| crystal | symmetry | case | functional | remark | result | observed |
|---|---|---|---|---|---|---|
| CdGe2O6Zn | R3 | - | MACE-MPA-0 (machine-learned potential) | - | min. optical phonon freq. at Γ (imag. as negative) 85.44 cm^-1 | - |
| Al2GaInO6 | R3 | - | PBEsol | - | computed minimum vertical band gap 3.362 eV | - |
| Tl2Na2OBr2 | I4/mmm | - | PBE+D3(BJ) | - | mh* (harmonic average over directions) 0.551 mₑ | - |
| 24R-silicon carbide | - | +1.5% strain applied along the [11-20] axis | PET-OMat-S (machine-learned potential) | - | E_strained − E_unstrained 3.268 meV per atom; uniaxial tensile stress (negative in compression) 6.521 GPa | - |
| rutile magnesium fluoride | - | +0.8% strain applied along the [110] axis | r2SCAN | - | computed band gap 7.8 eV | unstrained MgF2 (P42/mnm): optical gap = 11.8 eV (single crystal) |
| Hf2MoO8Zr | Amm2 | - | LDA | - | computed band gap 0.2 eV | - |
| Ca2InO5V | Ima2 | - | r2SCAN | - | total magnetic moment per atom 0.2 μB/atom | - |
| Ge2Hf3 | P4/mbm | +2.4% strain applied along the [110] axis | PBE | - | computed band gap 0.0 eV | unstrained Ge2Hf3 (P4/mbm): band gap = 0 eV (metallic, no gap) |
| ThCr2Si2-type As2BaPd2 | I4/mmm | under biaxial strain of +2.4% in the (001) plane | PBEsol | doubtful | maximum first-shell As–neighbour separation r_max 2.684 Å | - |
| Al2BiP | R3m | - | LDA | doubtful | density of states within about 0.2 eV of the Fermi energy 0.055 states/eV per atom | - |
| HfNTi | Pm | - | PET-OMat-S (machine-learned potential) | - | heat of formation -1.3 eV atom⁻¹ | - |
| Ge4TaV | Pmc21 | +2% strain applied along the [001] axis | r2SCAN | - | unit-cell parameter a 3.423 Å; unit-cell edge length b 8.709 Å; c-axis lattice parameter 6.510 Å; volumetric mass density 8.941 g cm⁻³; average distance from each atom to its closest neighbor 2.597 Å; shortest Ta–neighbor distance in the first coordination shell 2.672 Å | - |
| CoMnSb4 | P2/m | +2% strain applied along the [100] axis | PBEsol | - | density of states within about 0.2 eV of the Fermi energy 0.510 states/eV per atom; spin polarization ratio near the Fermi energy -33.61 %; maximum local spin moment 2.028 Bohr magnetons; E_strained − E_unstrained 2.947 meV per atom; uniaxial tensile stress (negative in compression) 2.405 GPa | - |
| scandium niobate | P-4m2 | - | MACE-MPA-0 (machine-learned potential) | - | volume per atom 11 Å^3/atom | - |
| rubidium tetrafluoroferrate(III) | P4/mmm | under biaxial strain of +1% in the (001) plane | r2SCAN | - | unit-cell parameter a 3.921 Å; c-axis lattice parameter 6.378 Å; volumetric mass density 3.679 g cm⁻³; average distance from each atom to its closest neighbor 2.104 Å; shortest Rb–neighbor distance in the first coordination shell 3.067 Å; maximum first-shell Rb–neighbour separation r_max 3.067 Å | - |
| PdRu | Pm-3m | - | PBE | - | heat of formation 0.5 eV atom⁻¹ | - |
| HfO8Si3 | P3 | with the lattice vectors of GeSi3O8 | PBEsol | - | computed band gap 5.2 eV | - |
| PtSSe | C2/m | - | optB88-vdW | doubtful | density of states within about 0.2 eV of the Fermi energy 0.125 states/eV per atom | - |
| BCZr2 | P4/mmm | - | r2SCAN | - | B0 193 GPa | - |
| Cd2Ni9Y | P63/mmc | - | PBE | - | total magnetic moment per atom 0.3 μB/atom | - |
| delafossite CuYO2 | R-3m | - | r2SCAN | - | average electron effective mass 0.68 mₑ | - |
| HfO8Ti3 | Immm | +0.75% strain applied along the [010] axis | r2SCAN | doubtful | average electron effective mass 1.12 mₑ | - |
| cubic titanium disulfide | - | - | GFN1-xTB (tight binding) | - | volume per atom 19 Å^3/atom | TiS2 (C2/m): volume = 39.12 Å³/atom (diffraction) |
| MoS4W | - | nanosheet, in-plane uniaxial ε = +3%, ⊥ shortest lattice translation | PBE | - | electron affinity 4.3 eV | - |
| Nd2NiO4 | I4/mmm | - | HSE06 | doubtful: the run may have ended in a false, metastable or unconverged electronic or spin state | computed band gap 0.0 eV | - |
| CN2Ru3 | Amm2 | - | PET-OMat-S (machine-learned potential) | without LO-TO splitting | highest-frequency Γ mode without LO–TO splitting 691 cm^-1 | - |
| lead zirconate | Pm-3m | with the lattice vectors of PbTiO3 | HSEsol | - | computed band gap 3.3 eV | - |
| CsCl-type thallium bromide | - | with the lattice vectors of TlCl | PBE | - | average distance from each atom to its closest neighbor 3.375 Å; average nearest-neighbor distance at the 8-coordinate Br site 3.375 Å | - |
| GeNi2Pd2Si3 | Pm | - | MACE-MPA-0 (machine-learned potential) | - | heat of formation -0.4 eV atom⁻¹ | - |
| Y4AsO4Cl | P2/m | -1% uniaxial strain along [010] | r2SCAN | - | maximum first-shell Y–neighbour separation r_max 2.340 Å; strain averaged over the two transverse directions 0.283 % | - |
| CsH6TiTl | P3m1 | - | PBEsol | - | B0 18 GPa | - |
| L10 CuNi | - | +3% strain applied along the [100] axis | PET-MAD-S 1.6 (machine-learned potential) | - | E_strained − E_unstrained 5.092 meV per atom; uniaxial tensile stress (negative in compression) 4.672 GPa | - |